Calculated properties

| Crystal | Symmetry | System | Functional | Remark | Result | experiment |
|---|---|---|---|---|---|---|
| Cd5HgSe3Te3 | Cm | - | Stillinger-Weber (force field) | - | GH 22.61 GPa; polycrystalline Young's modulus (Hill) 58.48 GPa; isotropic Poisson ratio (VRH) 0.293; polycrystalline longitudinal sound velocity 3.528 km s⁻¹; isotropic aggregate VS 1.907 km s⁻¹; Debye temperature from elastic constants 202.2 K | - |
| HfTi3O8 | P-4m2 | - | PBEsol0 | - | calculated band gap Eg 4.58 eV | - |
| Ca6O4SeS | P-3m1 | neutral Ca vacancy (next to 3 O and 3 S), 36-atom cell | DFT-PBEsol | - | avg. 1NN radial relaxation around the defect (+ outward, − inward) 0.105 angstrom; maximum displacement of a host atom from its unrelaxed position 0.247 angstrom | - |
| layered alpha-lithium metaaluminate | - | - | PBE+D3 | - | calculated band gap Eg 6.47 eV | - |
| 4H-stannic sulfide | - | two-dimensional (2D) nanosheet, thickness 1 layer | DFT (LDA) | - | cleavage energy Ecl 0.17 J m-2 | - |
| Ba2FeNbO6 | P4/mmm | - | SCAN | not the ground state | N(E) within ~0.4 eV of EF 0.142 states/eV per atom; spin polarization around the Fermi energy -53.45 %; maximum local spin moment 3.993 Bohr magnetons | - |
| Ru3Ti2Al | P-3m1 | - | PET-OMat-S (machine-learned potential) | - | energy relative to the composition-weighted average of RuAl and RuTi in their Pm-3m forms -62.31 meV atom⁻¹ | - |
| TiO2 | Fd-3m | Ge substituting for Ti, 1 in 8 | DFT-PBE | - | calculated widest gap in the density of states around EF 3.368 eV; calculated E_gap (HOMO-LUMO) 3.368 eV | undoped TiO2 (anatase, I41/amd): band gap = 3.25 eV |
| D019 Fe3Ga | P63/mmc | - | SevenNet-l3i5 (machine-learned potential) | - | V/N 12.2 Å³ per atom | Fe3Ga (Pm-3m): volume = 12.45 Å³/atom (diffraction) |
| CoCu | R-3m | - | DFT-r2SCAN | - | N(E) within ~0.2 eV of EF 0.522 states/eV per atom; avg. Fermi velocity vF 5.319 10⁵ m/s; spin polarization around the Fermi energy -47.69 %; maximum local spin moment 1.911 Bohr magnetons | - |
| TiSiN2O | Cc | - | PW91 | doubtful | mh* (harmonic average over directions) 2.123 m_e | - |
| Al2AsBi | P3m1 | - | MACE-MPA-0 (machine-learned potential) | - | formation energy from the elements -0.13 eV/atom | - |
| Ge4P2BrCl | - | S incorporated on the Cl sublattice in a sheet, 1 out of 4 | DFT-PBEsol | - | substitutional energy 1.21 eV | - |
| Mg3ZnO4 | P-43m | - | PET-MAD-S 1.6 (machine-learned potential) | - | V/N 11.8 Å³ per atom | - |
| SnSiO4 | P-421m | - | DFT-PBE | - | calculated band gap Eg 1.73 eV | - |
| MoP (molybdenum monophosphide) | P-6m2 | (11-20) surface, 6.4 Å thick | PET-OMAD-S (machine-learned potential) | - | E_surf 2.53 J m-2 | - |
| D88 pentatitanium trisilicide | - | - | DFT (LDA) | - | N(E) within ~0.4 eV of EF 0.702 states/eV per atom | - |
| galena (lead sulphide) | - | (0 0 1) surface, 5.9 Å thick | DFT-PBEsol | - | ionization potential 4.44 eV | PbS (Fm-3m): ionisation energy = 5 eV (photoemission threshold) |
| Au3Cd | Pm-3m | (1 1 1) surface, 9.7 Å thick | PW91 | doubtful | N(E) within ~0.2 eV of EF 0.298 states/eV per atom | - |
| WFeCo2P2 | Pmn21 | (100) surface, 5.4 Å film | DFT-PBE | doubtful: it includes the strain energy of another functional's geometry | E_surf 2.43 J m-2 | - |
| Zn2SnGeO6 | R3 | neutral antisite Zn on the Ge sublattice, 40-atom simulation cell | DFT-PBEsol | - | avg. 1NN radial relaxation around the defect (+ outward, − inward) 0.113 angstrom; maximum displacement of a host atom from its unrelaxed position 0.179 angstrom | - |
| GaAl4P4As | R3m | - | DFT-r2SCAN | - | formation energy from the elements -0.67 eV/atom | - |
| hcp zinc metal | - | neutral O interstitial, 36-atom simulation cell | DFT-PBE | - | maximum displacement of a host atom from its unrelaxed position 0.416 angstrom | - |
| Pb3C2Ge | P3m1 | (11-20) surface, 4.0 Å film | DFT-PBEsol | doubtful: it includes the strain energy of another functional's geometry | E_surf 0.62 J m-2 | - |
| W4Sn3MoS16 | P-6m2 | - | PBE+D3(BJ) | - | calculated band gap Eg 0.00 eV | - |
| Pt3Pd2Ni3Si4 | Pm | Ge incorporated on the Si sublattice (next to 2 Ni, 1 Pd and 4 Pt), 1 out of 8 | DFT-PBE | - | length of lattice vector a 6.375 angstrom; length of lattice vector b 3.570 angstrom; length of lattice vector c 7.219 angstrom; average distance from the impurity site to the 7 nearest atoms 2.496 angstrom; change in average atomic volume 1.120 % | - |
| TiSi | Cmmm | (100) surface, 14.5 Å film | DFT-PBEsol | - | mean distance to the closest neighbouring atom 2.612 angstrom; extent of the slab's atomic coordinates along the surface normal 12.72 angstrom; minimum atomic pair distance r_min 2.587 angstrom | - |
| Al2MnCu | P4/mmm | (110) surface, 4.0 Å film | optB88-vdW | - | work function Φ 4.34 eV | - |
| Cd3ZnTeSSe2 | Cm | - | DFT-PBEsol | - | V/N 27.0 Å³ per atom | - |
| VPtNi | Pmmm | - | MACE-MPA-0 (machine-learned potential) | - | V/N 13.2 Å³ per atom | - |
| RbBi2 | Fd-3m | K incorporated on the Rb sublattice, 1 out of 8 | revPBE+D3(BJ) | - | substitutional energy -0.03 eV | - |
| Hg3Zn3Se3Te2S | P31m | neutral Se vacancy, 36-atom cell, from the pure elements | MACE-MPA-0 (machine-learned potential) | - | defect formation enthalpy ΔHf 1.29 eV | - |